Simulation summary

## 3R-TaSe2
rVV10 results
volume: 22.9 Å³ per atom
observed: TaSe2 (P63/mmc): volume = 21.75 Å³/atom (diffraction)

## Ca2PoTe (space group P4/mmm)
PET-MAD-S 1.6 (machine-learned potential) results
volume: 33.6 Å³ per atom

## Ti2VSi3 (space group Amm2)
r2SCAN meta-GGA results
volume: 13.9 Å³ per atom

## BaCuSn3 (space group I4mm)
PET-MAD-S 1.6 (machine-learned potential) results
volume: 26.8 Å³ per atom

## LaLu3N2Se2F2 (space group Cm)
GGA-PBEsol results
volume: 18.5 Å³ per atom

## CdInSbTe (space group R3m)
r2SCAN meta-GGA results
volume: 35.3 Å³ per atom

## KAgC2 (space group P4/mmm)
r2SCAN meta-GGA results
volume: 23.9 Å³ per atom

## Pd3Ag (space group I4/mmm)
GGA-PBEsol results
volume: 15.0 Å³ per atom

## InGaP2 (space group Cmmm), at a pressure of 3 GPa
N12 results
volume: 22.6 Å³ per atom

## GeIn4STe6 (space group P-3m1)
rVV10 results
volume: 30.5 Å³ per atom

## In2Ga2P3Sb (space group Amm2)
r2SCAN+SOC results
volume: 25.0 Å³ per atom

## MoWV8 (space group P-1)
HSE12s results
volume: 13.5 Å³ per atom